DFT results

formula; space group; system; functional; remark; result; measured
hexagonal Y₃InN₂; No. 194; at 12 GPa; r²SCAN; -; theoretical VBM–CBM gap 0.00 eV; -
Y3Pd2Al7; R-3m; -; BLYP; -; electronic DOS in a window of about ±0.4 eV centered on the Fermi energy 0.492 states/eV per atom; -
Bi-IV; -; +4.5% uniaxial strain along [001], other dimensions held; PBEsol; doubtful; "electronic DOS in a window of about ±0.2 eV centered on the Fermi energy 0.602 states/eV per atom; E(ε) − E(0) 15.28 meV per atom"; -
Ta3GeN; Cmcm; -; r²SCAN; -; theoretical VBM–CBM gap 0.00 eV; -
orthorhombic Ca₂Ga₂O₅; No. 46; -; r²SCAN; -; theoretical minimum direct energy gap 2.906 eV; -
tetragonal SrNi₂Ga₂; No. 139; -; PBEsol; -; "electronic DOS in a window of about ±0.2 eV centered on the Fermi energy 0.727 states/eV per atom; G_Hill 19.48 GPa; Hill Young's modulus EH 53.33 GPa; elastic stiffness c11 104.8 GPa; elastic stiffness c12 33.60 GPa; elastic stiffness c13 62.45 GPa"; -
monoclinic SrLaFeSnO₆; No. 7; -; PET-OMat-S (machine-learned potential); not the ground state; "G_Hill 70.82 GPa; Hill Young's modulus EH 183.4 GPa; Poisson's ratio from the Hill-averaged bulk and shear moduli 0.295; longitudinal sound speed in the polycrystalline material 6.234 km/s; isotropic aggregate VS 3.363 km/s; ΘD (elastic) 473.1 K"; -
rhombohedral H₄MnAs₃NS₆; No. 146; +2.25% biaxial strain in the (0001) plane; HSE06; -; relative change in the (0001) interplanar spacing -1.243 %; -
rhombohedral BaSnO₃; No. 166; -; rigid-ion Morse (force field); -; "G_Hill 44.13 GPa; Hill Young's modulus EH 115.1 GPa; elastic stiffness c11 159.7 GPa; elastic stiffness c12 58.65 GPa; elastic stiffness c13 54.64 GPa; elastic stiffness c33 236.4 GPa"; "BaSnO3 (Pm-3m): Young's modulus = 244 GPa (powder, ultrasonic pulse-echo); BaSnO3 (cubic, Pm-3m): shear modulus = 99.9 GPa (ceramic, 298 K, about 95% dense)"
tetragonal CaGdSeS; No. 99; -; SevenNet-0 (machine-learned potential); not the ground state; B0 61 GPa; -
rhombohedral SbInF₆; No. 148; -; PBEsol; doubtful; harmonic average of the effective mass of holes over crystal directions 1.442 m_0; -
triclinic SnC₂N₂Se₂; No. 2; at 2 GPa; r²SCAN+rVV10; -; "longest Sn bond length in the first coordination shell 2.301 angstrom; relative volume change -9.056 %"; -
La9Mn2Sn3; P-3m1; -; PET-OMat-S (machine-learned potential); -; min. optical phonon freq. at Γ (imag. as negative) -97.01 cm⁻¹; -
monoclinic Mg₂SO₄; No. 13; -; rev-vdW-DF2; doubtful; electron effective mass 0.60 m_0; -
ScCr2Ge2; I4/mmm; -1.5% biaxial strain in the (001) plane; PBEsol+DMFT; -; "largest persistent d-electron local moment in the paramagnet 2.313 μB; maximum equal-time d-shell moment 2.964 μB"; -
tetragonal TiTa₄Fe₅; No. 123; -; optB88-vdW; -; "electronic DOS in a window of about ±0.2 eV centered on the Fermi energy 0.801 states/eV per atom; spin polarization near EF 67.70 %; largest single-site spin moment (m_max) 1.080 μB"; -
cubic Hf₄O; No. 221; -; MACE-MPA-0 (machine-learned potential); -; E_form -1.11 eV per atom; -
triclinic ScPS₄; No. 2; -1.5% biaxial strain in the (001) plane; rev-vdW-DF2; -; volume 21.2 Å³/atom; -
cubic MoMnFeZn; No. 216; on the lattice of MoMnFeAl; WC; -; net magnetization 0.23 Bohr magnetons per atom; -
monoclinic YNaGe₂S₄; No. 10; -; HSE06; -; theoretical minimum direct energy gap 1.807 eV; -
trigonal ZrSeTe; No. 156; +2.4% biaxial strain in the (0001) plane, other dimensions held; HSE06; -; theoretical VBM–CBM gap 0.00 eV; -
rhombohedral HgIrF₆; No. 148; -; PBEsol+SOC; doubtful: the run may have ended in a false, metastable or unconverged electronic or spin state; "electronic DOS in a window of about ±0.2 eV centered on the Fermi energy 0.690 states/eV per atom; largest single-site spin moment (m_max) 0.017 μB"; -
rhombohedral AlB₄NP₄; No. 160; at 5 GPa; rSCAN; -; electronic DOS in a window of about ±0.2 eV centered on the Fermi energy 0.163 states/eV per atom; -
rhombohedral Sc₃N; No. 167; -; r²SCAN; -; "density ρ 3.391 g/cm3; nearest-neighbor distance averaged over all atoms 2.252 angstrom; unit cell dimension a 5.668 angstrom; unit-cell parameter c 15.72 angstrom; average N-site bond length (6 nearest neighbors) 2.252 angstrom"; -